[GFN1-xTB (tight binding)] WSSe [P-6m2], (0001) plane strained biaxially by -2% (remark: doubtful): hole mass (harmonic mean over directions) = 1.191 m_e
[EAM (force field)] Co2Ni3Cu2 [R3m], (0001) plane strained biaxially by -2%: volume = 10.9 Å³ per atom
[PBE] Tb4NiZn [F-43m]: formation energy = -0.27 eV per atom
[PBE+D3(BJ)] NbMoSe2Te2 [P-6m2], under 1.5 GPa (remark: doubtful: the average over energy may be far from the value at the Fermi level itself, and can even change the other way): density of states within about 0.2 eV of the Fermi level = 0.827 states/eV per atom
[WC] zinc-blende silicon carbide: volume = 10.4 Å³ per atom [observed: volume 10.35 Å³/atom (diffraction)]
[PBE] RhPtO4 [Pmmm]: lattice constant a = 3.167 Å, lattice constant b = 6.445 Å, lattice constant c = 6.456 Å, density = 9.122 g/cm³, mean distance to the nearest neighbour = 1.988 Å, shortest distance from Rh to its first shell of neighbours = 1.985 Å
[vdW-DF-C09] Heusler TiNi2Sn: volume = 13.9 Å³ per atom [observed: volume 14.11 Å³/atom (diffraction)]
[LDA] lanthanum yttrium oxide (LaYO3) [P3m1], (10-10) plane strained biaxially by -1.5%: volume = 14.2 Å³ per atom